monoclinic BaBiO$_{3}$ (C2/m), $\mathrm{Mo_{Bi}}$ center (site 1 of 2), 1 out of 6 by HSE06 (remark: doubtful: it includes the strain energy of another functional's geometry) → ΔE$_{sub}$ -4.32 eV
YScNb$_{2}$Ge$_{2}$ (P4mm), neutral $\mathrm{H_{i}}$ center, 24-atom host supercell, chemical potentials taken from the elemental phases by r2SCAN → formation enthalpy -0.82 eV
SrNiGe$_{2}$ (100) (Cmmm), t$_{film}$ = 8.3 Å by HSEsol (remark: doubtful: the cells may differ in a second way, such as a distortion that only some of them made, so their differences needn't come from the stated change) → vacuum work function 3.75 eV
ScRhNi$_{4}$ (F$\bar{4}$3m), $\mathrm{Cu_{Ni}}$ center, 1 out of 16 by PBEsol → mean density of states in a window of roughly ±0.4 eV centred on E$_{F}$ 1.479 states/eV per atom, spin polarisation near the Fermi level -26.83 %, net μ$_{spin}$ per cell 6.776 μB, maximum spin magnetic moment on a single atom 0.439 μB
Y3PtZn3Si2 (P-62m) by HSE06 → mean density of states in a window of roughly ±0.2 eV centred on E$_{F}$ 0.306 states/eV per atom
HfFe2Al (P4/mmm), Zr substituting for Hf, 25% Zr by WC → mean density of states in a window of roughly ±0.4 eV centred on E$_{F}$ 1.059 states/eV per atom, spin polarisation near the Fermi level -36.96 %, net μ$_{spin}$ per cell 2.658 μB, maximum spin magnetic moment on a single atom 0.398 μB
ScRhCuAl (F$\bar{4}$3m) by SevenNet-0 (machine-learned potential) → Hill-averaged shear modulus G$_{H}$ 15.14 GPa, Young's modulus E in the Hill approximation 43.84 GPa, stiffness matrix element C11 146.2 GPa, stiffness matrix element C12 136.6 GPa, stiffness matrix element C44 31.14 GPa, Hill-averaged Poisson ratio 0.448
Fe$_{2}$PtNi$_{4}$ (010) (Cm), t$_{film}$ = 3.9 Å by PBEsol → surface energy per unit area 2.54 J/m²
Fe$_{2}$P (001) (Pnma), t$_{film}$ = 12.9 Å by HSE06 (remark: doubtful: it includes the strain energy of another functional's geometry) → surface energy per unit area 1.13 J/m²
Ca$_{6}$HfS$_{8}$ (Fm$\bar{3}$m), neutral $\mathrm{v_{S}}$ center (6-fold site), 30-atom host supercell, chemical potentials taken from the elemental phases by PBEsol → formation enthalpy 4.77 eV
NiAl$_{5}$ (P4/mmm) by LDA (remark: doubtful: it includes the strain energy of another functional's geometry) → ΔE$_{f}$ -0.22 eV atom⁻¹
Rh$_{2}$Sn (Pnma) by r2SCAN → a 5.547 Å, lattice constant b 4.224 Å, unit cell dimension c 8.051 Å, mass per unit volume 11.43 g/cm3, mean nearest-neighbour distance 2.655 Å, average distance between Rh and its 13 nearest neighbours 2.869 Å [experiment: a = 5.52, b = 4.221, c = 8.209 Å (diffraction, on the paper's own axes)]
Sr$_{2}$Pt$_{3}$AgGe$_{4}$ (C222), $\mathrm{In_{Ge}}$ center (site 3 of 3), 1 out of 12 by r2SCAN → mean density of states in a window of roughly ±0.4 eV centred on E$_{F}$ 0.419 states/eV per atom
Sr2MgZn (R3m), (11-20) surface, 9.5 Å film by SevenNet-0 (machine-learned potential) → surface energy per unit area 0.35 J/m²
CaInGe (P6$_{3}$/mmc) by r2SCAN → a 4.464 Å, unit cell dimension c 17.59 Å
TiIrGe (11$\bar{2}$0) (P$\bar{6}$m2), t$_{film}$ = 10.6 Å by HSE06 (remark: doubtful: it includes the strain energy of another functional's geometry) → surface energy per unit area 2.20 J/m²
Nb$_{6}$CS$_{7}$ (P1), near configuration by r2SCAN (remark: doubtful: the reference from which the result counts may be unsound) → binding energy E$_{b}$ of the defect pair (negative for attraction) -1.236 eV
Sn2SSe2Te (C2/m), Sb substituting for Te, 1 in 4 by r2SCAN → ΔE$_{sub}$ 1.20 eV
ordered Cd$_{0.25}$Zn$_{0.75}$O (100) (I$\bar{4}$2m), t$_{film}$ = 9.4 Å by r2SCAN → E$_{vac}$ − E$_{CBM}$ 6.01 eV
HfTaGe (I4/mmm) by PBEsol → mean density of states in a window of roughly ±0.4 eV centred on E$_{F}$ 0.463 states/eV per atom
Ba$_{8}$AuIn$_{2}$ (C2/m) by HSE12s → mean density of states in a window of roughly ±0.4 eV centred on E$_{F}$ 0.857 states/eV per atom
Co$_{4}$Cu (I4/mmm) by PBEsol+SOC → mean density of states in a window of roughly ±0.4 eV centred on E$_{F}$ 1.150 states/eV per atom, maximum spin magnetic moment on a single atom 1.609 μB, largest orbital moment magnitude on any atom 0.077 μB
CrCu$_{7}$ (Fm$\bar{3}$m), $\mathrm{Fe_{Cr}}$ center, 1 out of 4 by SevenNet-0 (machine-learned potential) → ΔE$_{sub}$ 0.02 eV
α-TeVO$_{4}$ (001) (P2$_{1}$/c), t$_{film}$ = 18.1 Å by PBEsol → E$_{vac}$ − E$_{VBM}$ 4.84 eV